| formula | space group | case | method | remark | result | measured |
|---|---|---|---|---|---|---|
| Ta-Au-Al compound Ta2AuAl | I4/mmm | - | PET-MAD-S 1.6 (machine-learned potential) | without LO-TO splitting | highest Γ-point phonon frequency 304 cm-1 | - |
| Ga7AsSb6 | I-4m2 | - | HSE06 | - | ΔEf -0.27 eV/atom | - |
| C5H4O3 | P21/c | under an applied pressure of 6 GPa | r2SCAN+D4 | - | cell volume per atom 7.8 Å³ per atom | C5H4O3 (P21/c) at ambient pressure: volume = 10.32 Å³/atom (293 K, diffraction) |
| TiNiPtAl | F-43m | - | r2SCAN+rVV10 | - | cell volume per atom 13.8 Å³ per atom | - |
| nickel aluminum phosphide Ni12AlP3 | P4/mmm | under an applied pressure of 12 GPa | HSE06 | - | cell volume per atom 9.9 Å³ per atom | - |
| CdPbPSb | I212121 | - | LDA | - | density of electronic states g(E) within roughly 0.2 eV on either side of the Fermi level 0.112 states/eV per atom | - |
| LiScTaCoCu2Al3 | Pm | - | PET-OMat-S (machine-learned potential) | - | bulk modulus K 102 GPa | - |
| PdPt4Ni3 | I4/mmm | +1.5% biaxial strain in the (110) plane | PBEsol+DMFT | - | maximum dynamically screened moment of a d shell in the paramagnetic state 0.435 μB; maximum instantaneous local moment of a d shell 1.075 μB; quasiparticle mass enhancement factor m*/mb 1.603 | - |
| scandium oxide Sc2O3 | C2/m | +1.2% shear, axes [001] and [010] | PET-OMAD-S (machine-learned potential) | - | E(ε) − E(0) 0.361 meV/atom; τ 0.814 GPa | - |
| silver platinum fluoride Ag2PtF6 | P-3m1 | - | PBEsol | without LO-TO splitting | highest Γ-point phonon frequency 558 cm-1 | - |
| Zr2Si | I4/mcm | +2.4% uniaxial strain along [110] | HSE06 | - | computed band gap 0.00 eV | unstrained Zr2Si (tetragonal, I4/mcm): band gap = 0 eV (metallic, no gap) |
| Sc2Co3Fe | P63/mmc | - | HSE06 | - | computed band gap 0.00 eV | - |
| Fe-Pt-Pd-Ni compound Fe2Pt2PdNi2 | C2/m | under uniaxial strain of +0.5% in the [001] direction | BEEF-vdW | - | magnetization M 1.16 μB/atom | - |
| scandium aluminum nitride Sc6AlN7 | I4/mmm | - | PET-OMat-S (machine-learned potential) | - | ΔEf -1.82 eV/atom | - |
| LaNiRuGe2 | I-4m2 | - | PBEsol+U+SOC | - | density of electronic states g(E) within roughly 0.2 eV on either side of the Fermi level 0.576 states/eV per atom | - |
| Sc3Ir2Zn | P4/mmm | - | HSE06 | - | computed band gap 0.00 eV | - |
| CuTa2Sb3 | P-4m2 | - | PBEsol | without LO-TO splitting | highest Γ-point phonon frequency 204 cm-1 | - |
| In4PAsSb2 | I-42m | - | PET-OMat-S (machine-learned potential) | - | cell volume per atom 32.1 Å³ per atom | - |
| barium iron oxide Ba2FeO5 | I4mm | 120° spin spiral | PBEsol | doubtful: the average over energy may be far from the value at the Fermi level itself, and can even change the other way | density of electronic states g(E) within roughly 0.4 eV on either side of the Fermi level 0.450 states/eV per atom | - |
| ZrTi2PdNi3P4 | Pm | +3% isotropic strain within the (001) plane | PBEsol | - | cell volume per atom 14.4 Å³ per atom | - |
| Ce2GeCl2 | P-3m1 | under an applied pressure of 8 GPa | MS1 | - | density of electronic states g(E) within roughly 0.2 eV on either side of the Fermi level 0.842 states/eV per atom; DOS spin polarization near EF 91.73 %; largest atomic spin magnetic moment 0.861 μB | - |
| Co5Fe3 | Pmmm | - | PBEsol | - | ΔEf 0.01 eV/atom | - |
| Ti2Fe3Al | P4/mmm | +3% uniaxial strain along [001], other dimensions held | HSE06 | - | density of electronic states g(E) within roughly 0.2 eV on either side of the Fermi level 0.344 states/eV per atom | - |
| Fe-Co compound Fe2Co | P-3m1 | -2.4% isotropic strain within the (0001) plane | HSE12s | - | computed band gap 0.00 eV | - |
| InSb-I | - | +1.6% isotropic strain within the (110) plane | LDA | - | E(ε) − E(0) 4.435 meV/atom; avg. in-plane stress (+ = tension) 1.374 GPa | - |
| TiTaIrCo5 | Pmm2 | - | PBEsol | - | ΔEf -0.36 eV/atom | - |
| KRbSe2O8F2 | P1 | -1% isotropic strain within the (010) plane | PET-MAD-S 1.6 (machine-learned potential) | - | cell volume per atom 15.9 Å³ per atom | - |
| nickel vanadium oxide NiVO4 | P2/c | under an applied pressure of 6 GPa | r²SCAN | - | lattice constant a 4.263 Å; cell length b 5.326 Å; unit-cell parameter c 4.761 Å; density 5.336 g/cm3; average nearest-neighbor distance ⟨dNN⟩ 1.817 Å; minimum distance from O to its nearest neighbors 1.774 Å | - |
| nickel sulfide Ni4S | P-421c | - | mBEEF | - | density of electronic states g(E) within roughly 0.4 eV on either side of the Fermi level 0.906 states/eV per atom | - |
| zirconium niobium chromium nitride Zr2Nb3CrN6 | P3m1 | collinear AFM, moments changing sign from one (0001) plane to the next | r²SCAN | - | magnetization M 0.00 μB/atom | - |
| GeSn6C | R3m | under an applied pressure of 2 GPa | r²SCAN | - | cell volume per atom 28.5 Å³ per atom | - |
| Co-Pt-Ni compound Co5Pt2Ni | R3m | - | PBEsol | - | magnetization M 1.24 μB/atom | - |